DFT results

r²SCAN+U+rVV10 gives CuWO3F2 (P21/m, #11) a maximum local moment m_max of 0.78 μB, a net magnetization of 0.00 T and a FM stabilisation energy against the most favourable competing order of -1 meV per magnetic atom. hybrid DFT (HSE06) gives Ge2SiO6 (P42/mnm, #136) a HSE06 Young's modulus of 427 GPa, a modulus of rigidity of 172.4 GPa and a bulk modulus K at the HSE06 level of 273 GPa. DFT (r2SCAN) predicts that a LiNbRu2(211) slab (Fm-3m, #225) has a work function φ of 3.92 eV. DFT (r2SCAN) gives GaV4O8 (C2) a net magnetic moment μ of 0.00 Bohr magnetons per atom. DFT (r2SCAN) gives Al2ZrN3 (P63mc) a cell volume per atom of 11.3 Å3/atom. DFT (r2SCAN) predicts that CuP3Se2S6 (P21212, #18) has a cell volume per atom of 23.3 Å3/atom. G0W0 from r²SCAN+U with spin-orbit coupling gives Cu3FeRh4O9 (P-6m2) (start: r²SCAN+U) a G0W0 band gap with spin-orbit coupling (r2SCAN+U starting point) of 1.37 eV and an exchange splitting of the conduction band minimum from G0W0 on top of r2SCAN+U including spin-orbit coupling of 0.00 eV. AFQMC on cohesion (against r²SCAN) predicts that BaCd2(AsO4)2 (R-3, #148) has an auxiliary-field quantum Monte Carlo correction to the cohesive energy of 0.01 eV atom⁻¹. r²SCAN+DMFT at 600 K with a fixed double counting, paramagnetic gives ScNbFe2SiP (P4/nmm) (double counting: fixed, bands: r2scan, kelvin: 600) a DMFT spectral gap in the paramagnetic state of 0.0 eV, a max. long-lived local moment mz (DMFT, PM phase) of 1.23 μB and a largest single-axis instantaneous local moment from dynamical mean-field theory of 2.04 μB. r²SCAN+rVV10 gives ordered Mg0.5Zn0.5PtS2 (P-4m2, #115) a theoretical density of 6.41 g/cm³ and an atomization energy per atom of 4.27 eV atom⁻¹. r²SCAN+U predicts that ZnCo2HfO6 (Pna21, #33) has a cell volume per atom of 10.2 Å3/atom. DFT (r2SCAN) gives MgInSi (Cmcm, #63) a cell volume per atom of 21.3 Å3/atom. DFT (r2SCAN) gives CaMgFeTe3 (Pmc21, #26) a cell volume per atom of 31.5 Å3/atom. DFT (r2SCAN) gives BaAlSn3 (Cm, #8) a theoretical density of 5.55 g/cm³, a decomposition energy ΔEd (compound minus competing phases) of 3 meV/atom, an atomization energy per atom of 3.50 eV atom⁻¹ and a DOS at the Fermi level of 0.11 per eV per atom. hybrid DFT (HSE06) predicts that Ag4CdFe2TiO8 (C2/m, #12) has a computed energy band gap of 2.43 eV. DFT (r2SCAN) gives Ti3Ni4Bi4 (I-42m, #121) a computed energy band gap of 0.59 eV. r²SCAN+U predicts that FeAlO3 (P2/c, #13) has a cell volume per atom of 9.3 Å3/atom. Measurements on FeAlO3 (Pna21) find a volume of 9.85 Å³/atom (298 K, diffraction). r²SCANh predicts that layered perovskite Cs3Sb2Br9 has a net magnetic moment μ of 0.00 Bohr magnetons per atom. r²SCAN+U predicts that ZrTi2O5 (C2/m, #12) has a theoretical density of 4.52 g/cm³ and a decomposition energy ΔEd (compound minus competing phases) of 82 meV/atom. DFT (r2SCAN) gives Ca2OSe (Cmcm, #63) a theoretical density of 3.46 g/cm³, a decomposition energy ΔEd (compound minus competing phases) of 76 meV/atom and an atomization energy per atom of 5.08 eV atom⁻¹. DFT (r2SCAN) predicts that Cu5O4F (P-1, #2) has a net magnetic moment μ of 0.00 Bohr magnetons per atom. DFT (r2SCAN) predicts that MnTcO4 (I41md, #109) has an E_f of -1.82 eV atom⁻¹. DFT (r2SCAN) predicts that KBaZnFeO4 (P-1, #2) has a computed energy band gap of 2.25 eV. DFT (r2SCAN) predicts that Mo2SiO5 (C2/m, #12) has an E_f of -2.22 eV atom⁻¹. r²SCAN+rVV10 predicts that Sn2(PO4)F (P21/c, #14) (spin-paired calculation) has a cell volume per atom of 16.8 Å3/atom. r²SCAN+U gives CoV2O5 (C2/c, #15) a modulus of rigidity of 61 GPa and a Young's modulus of 160 GPa. DFT (r2SCAN) predicts that SrLaAlTcO6 (P2/m, #10) has an E_f of -2.98 eV atom⁻¹. r²SCAN+rVV10 gives Cs10Rb2TiPb5Sn3S4 (P-1, #2) a theoretical density of 4.78 g/cm³, a decomposition energy ΔEd (compound minus competing phases) of 21 meV/atom and an atomization energy per atom of 2.92 eV atom⁻¹. DFT (r2SCAN) gives BaTa3Zn5 (P6/mmm) a cell volume per atom of 21.0 Å3/atom. r²SCAN+U gives Cu2FeAlO5 (P1, #1) a maximum local moment m_max of 3.86 μB, a net magnetization of 0.00 T and a FM stabilisation energy against the most favourable competing order of -112 meV per magnetic atom. hybrid DFT (HSE06) gives Na21CaZr12O35(NO2) (Pm, #6) a cell volume per atom of 12.8 Å3/atom. DFT (r2SCAN) gives Zr4TaB2 (Pmmn, #59) a net magnetic moment μ of 0.00 Bohr magnetons per atom.